Computed values

AlGa2Ir2Ru2Hf (R3m, No. 160)
functional: r2SCAN+rVV10
bulk modulus: 240 GPa

ZnMgSrP2 (P3m1, No. 156)
functional: HSE
computed least direct gap: 2.10 eV

MnNa2GeF6 (R3, No. 146)
functional: r2SCAN+U
remark: the magnetic order is undecided
net moment: 0.5 μB per atom

monoclinic zirconium oxide (110) surface (P21/c, No. 14)
functional: r²SCAN
surface energy: 1.5 J/m²
observed: ZrO2 (monoclinic, P21/c): mean surface energy = 1.9 J/m² (surface enthalpy, derived from experimental data)

V2Y5O12 (P-1, No. 2)
functional: r2SCAN+U
largest atomic moment: 0.40 μB
magnetisation: 0.00 T
lead of parallel spins over the best other order: -4 meV per magnetic atom

Sc3Sb2S (10-12) surface (P-3m1, No. 164)
functional: r²SCAN
work function: 3.7 eV

K3LiFeH6 (R-3c)
functional: r2SCAN+rVV10
computed band gap: 1.9 eV

NaAg3Sc4S8 (R-3m)
functional: r²SCAN
bulk modulus: 76 GPa

Sc2AsSe (P63/mmc, No. 194)
functional: r²SCAN
volume: 21 Å³ per atom

Si3P4 (C2/m, No. 12), temperature: 300
functional: HSE
lattice thermal conductivity along c at 300 K by the Boltzmann equation in HSE06: 6.57 W/(m K)

VMgS2 (R-3m, No. 166)
functional: r2SCAN+rVV10
energy of formation: -1.5 eV per atom

LiGaO2 (I-42d), temperature: 300
functional: Boltzmann equation in PET-MAD, on a structure that the potential relaxed and DFT didn't
share of the lattice thermal conductivity that is tunnelling between modes at 300 K by the Boltzmann equation in a learned potential: 1.07 %
share of the heat-carrying phonons' scattering that is by four-phonon collisions at 300 K by the Boltzmann equation in a learned potential: 4.5 %
free path beyond which half of the heat is carried at 300 K by the Boltzmann equation in a learned potential: 68.8 nm
lattice thermal conductivity along a at 300 K by the Boltzmann equation in a learned potential: 18.52 W/(m K)
lattice thermal conductivity along b at 300 K by the Boltzmann equation in a learned potential: 18.52 W/(m K)
lattice thermal conductivity along c at 300 K by the Boltzmann equation in a learned potential: 26.28 W/(m K)
observed: LiGaO2 (Pna21): thermal conductivity = 17 W/(m K) (single crystal, 295 K, 3-omega)

germanium ditelluride (Fdd2, No. 43)
functional: HSE
computed least direct gap: 1.36 eV

Se9S (10-10) surface (P3121, No. 152)
functional: r2SCAN+rVV10
surface energy: 0.2 J/m²

bismuth iridate (Imma, No. 74)
functional: r²SCAN
shear modulus: 86 GPa
Young's modulus: 225 GPa

V2TaO6 (P1, No. 1)
functional: HSE
free path beyond which half of the heat is carried at 300 K by the Boltzmann equation in HSE06: 56.5 nm
share of the heat-carrying phonons' scattering that is by four-phonon collisions at 300 K by the Boltzmann equation in HSE06: 2.7 %

L12 Ni3Ge (Pm-3m), (221) surface
functional: r²SCAN
surface energy: 2.0 J/m²

V2MgS4 (Pnnm, No. 58)
functional: r2SCAN+rVV10
bulk modulus: 71 GPa

Be4P2S (I-4m2, No. 119)
functional: TASK
computed band gap: 1.9 eV

Al2Sc6N (Fm-3m, No. 225)
functional: r²SCAN
density: 3.22 g/cm³
energy above competing phases: 50 meV/atom
cohesive energy: 4.76 eV/atom
states at Fermi level: 0.90 per eV per atom

ε1-copper germanide (Pmmn, No. 59), spin-orbit: if heavy
functional: r²SCAN
resistivity at 300 K of a square wire 8 nm wide in r2SCAN, with any correction for spin-orbit coupling: 15.2 μΩ cm

Sc2OSe2 (101) surface (C2/m, No. 12)
functional: r2SCAN+rVV10
surface energy: 0.6 J/m²

Pd6Te5Se (P-62m, No. 189)
functional: r²SCAN
net moment: 0.0 μB per atom

HfTa3Nb4 (Im-3m)
functional: r²SCAN
volume: 18 Å³ per atom